WMoS4 [Cm], sheet, 1 layer
functional: LAK
ionization potential: 6.04 eV

monoclinic SnPtSSe<sub>3</sub> [No. 6], two-dimensional crystal, thickness 1 layer
functional: r2SCAN+rVV10
remark: doubtful
ionization potential: 5.65 eV

tetragonal Na<sub>3</sub>Cl<sub>2</sub>Br (110) [No. 139], thickness t = 8.6 Å
functional: DFT (PBEsol)
ionization potential: 6.52 eV

cubic ZnO (110) [No. 216], thickness t = 9.8 Å
functional: PBEsol+D3(BJ)
ionization potential: 6.06 eV
measured: ZnO (P63mc): ionisation energy 7.82 eV (photoemission threshold)

trigonal In<sub>2</sub>GaAs<sub>2</sub>Sb (11-20) [No. 156], thickness t = 8.6 Å
functional: DFT (PBEsol)
ionization potential: 4.83 eV

InAlSb2 [P3m1], (11-20) surface, 8.9 Å film
functional: DFT (r2SCAN)
ionization potential: 5.13 eV

tetragonal AuBr [No. 138], two-dimensional crystal, 2-layer
functional: DFT (LDA)
ionization potential: 5.54 eV

zinc-blende SiC (110), 6.2 Å film with H-terminated surfaces
functional: SCAN
ionization potential: 5.35 eV

orthorhombic ordered InP<sub>0.6</sub>As<sub>0.4</sub> (100) [No. 44], thickness t = 8.6 Å
functional: DFT (PBE)
ionization potential: 5.09 eV

Ag2CO3 [P21/m], (001) surface, 9.8 Å film
functional: HSE06@PBE
ionization potential: 7.29 eV

rhombohedral Sb<sub>2</sub>S<sub>3</sub> [No. 166], two-dimensional crystal, 2-layer
functional: r2SCAN+D3(BJ)
ionization potential: 5.78 eV

γ-InSe [R3m], sheet, 2 layers
functional: HSE06@PBE
ionization potential: 5.99 eV

orthorhombic PbSiO<sub>4</sub> (100) [No. 31], thickness t = 7.5 Å
functional: DFT (PBE)
ionization potential: 6.28 eV

α-quartz SiO<sub>2</sub> (0001) [No. 152], thickness t = 9.1 Å
functional: DFT (PBEsol)
ionization potential: 8.40 eV
measured: SiO2 (amorphous): ionisation energy 9.4 eV

ordered GaTe<sub>0.75</sub>S<sub>0.25</sub>, two-dimensional crystal
functional: DFT (PBE)
remark: doubtful
ionization potential: 5.50 eV

zinc-blende GaP [F-43m], (110) surface, 7.8 Å film
functional: revPBE
ionization potential: 5.34 eV
measured: ionisation energy 6.01 eV ((110) face)